Computed values

With PBEsol, we obtain for Sr₅CaO₆ (C2/m) ((010)-plane biaxial strain: -1%) a volume of 16.1 A^3/atom.
Calculations on CaIn2SiO6 (Cc) (-3.6% biaxial strain in the (001) plane) with r2SCAN yield a volume of 12.5 A^3/atom.
With PET-OMat-S (machine-learned potential), we obtain for Zr₄HfTaMo₂C₈ (C2/m) ((001)-plane biaxial strain: +2%) a volume of 12.3 A^3/atom.
Calculations on Ag₂AuAl (P4/mmm) with r2SCAN yield a volume of 16.8 A^3/atom.
With EAM (force field), we obtain for Pt2Pd3Cu (P4/mmm) (-0.8% uniaxial strain along [100]) a volume of 14.3 A^3/atom.
Calculations on C₁₂H₁₁Cl₃CoN₆ (P-1) with r2SCAN+rVV10 yield a volume of 11.5 A^3/atom. In the lab, it shows a volume of 11.87 Å³/atom (100 K, diffraction).
With BEEF-vdW, we obtain for HfVSb (I4/mmm) ((110)-plane biaxial strain: +0.5%) a volume of 19.6 A^3/atom.
Calculations on TiNb₄ (I4/m) with MACE-MPA-0 (machine-learned potential) yield a volume of 18.1 A^3/atom.
With PBEsol, we obtain for Ag₂CdGeSe₃Te (Cm) a volume of 27.0 A^3/atom.
Calculations on LuSb2O4Cl (P4/mmm) with WC yield a volume of 14.9 A^3/atom.
With PBEsol, we obtain for Ba2AuCuBi2 (P-6m2) (at 6 GPa) a volume of 27.4 A^3/atom.
Calculations on C₁₃H₉NSe (P2₁2₁2₁) with HSE06+D3(BJ) yield a volume of 10.5 A^3/atom. As measured, it has a volume of 10.91 Å³/atom (163 K, diffraction).
With Stillinger-Weber (force field), we obtain for Cd₃Zn₅S₆Te₂ (P3m1) ((0001)-plane biaxial strain: -0.8%) a volume of 23.6 A^3/atom.
Calculations on MgHg2ZnTe4 (R3m) with HSE06 yield a volume of 33.3 A^3/atom.
Calculations on Sr₂CaBi₂ (Cmc2₁) with r2SCAN (remark: doubtful: it relaxed to a cell whose proportions differ from the given one's by over 8%) yield a volume of 39.5 A^3/atom.
Calculations on IF₅ (iodine pentafluoride) (Cmc2₁) ((001)-plane biaxial strain: +1%) with r2SCAN+D3(BJ) yield a volume of 15.8 A^3/atom. When unstrained IF5 (C2/c) is measured, the volume is 15.91 Å³/atom (diffraction).
With HSE06, we obtain for Ag₂Al₂S₂TeSe (P1) (P1 chemical order, 58% hetero-pairs) a volume of 24.5 A^3/atom.
With PBEsol, we obtain for Hf₂Nb₃Te₄ (Cm) a volume of 22.1 A^3/atom.
With PBEsol, we obtain for PbHg4S3Se2 (C2/m) a volume of 22.3 A^3/atom.
With r2SCAN, we obtain for Au₄Ni (I4/mmm) a volume of 16.1 A^3/atom.
Calculations on Kr (Fm-3m) (+2% biaxial strain in the (111) plane) with rVV10 yield a volume of 43.4 A^3/atom.
With HSE06+D3(BJ), we obtain for C₁₀H₁₀Cl₂HgN₆O₂ (P-1) (at a pressure of 4.5 GPa) a volume of 9.3 A^3/atom. Experimentally, C10H10Cl2HgN6O2 (P-1) at ambient pressure has a volume of 11.54 Å³/atom (298 K, diffraction).
With PBEsol, we obtain for CaTi2O4-type ferroferric oxide (at a pressure of 5 GPa) (remark: not the ground state; doubtful) a volume of 8.6 A^3/atom. In experiments on Fe3O4 (Fd-3m) at ambient pressure, the volume is 10.57 Å³/atom (293 K, diffraction).
Calculations on CuFe₈Pt (Cmmm) with PET-OMat-S (machine-learned potential) yield a volume of 12.2 A^3/atom.
With PBEsol, we obtain for TaNi₃AlGa (P4mm) a volume of 12.5 A^3/atom.
Calculations on CaMg₅As₄ (P-3m1) ((0001)-plane biaxial strain: +2%) with HSE06 yield a volume of 22.8 A^3/atom.
With HSE06, we obtain for FePd₃Pt₅ (Imm2) (spins antiparallel between neighbouring (001) planes) a volume of 14.8 A^3/atom.
Calculations on TiCo (Pm-3m) (-1.2% [111] uniaxial strain) with BEEF-vdW yield a volume of 13.3 A^3/atom.
With CHGNet 0.3.0 (machine-learned potential), we obtain for HgInGa₄Se₈ (P-42m) ((001)-plane biaxial strain: +1%) a volume of 27.5 A^3/atom.
With HSE06, we obtain for CsCl-type scandium antimonide a volume of 23.6 A^3/atom. In experiments on ScSb (Fm-3m), the volume is 25.14 Å³/atom (diffraction).
With optB88-vdW, we obtain for Cu₂SnTe₃ (Imm2) ((010)-plane biaxial strain: +0.5%) a volume of 30.7 A^3/atom.
Calculations on Ca₂PbBiO₆ (R3) ((10-10)-plane biaxial strain: -1%) with PBEsol yield a volume of 14.4 A^3/atom.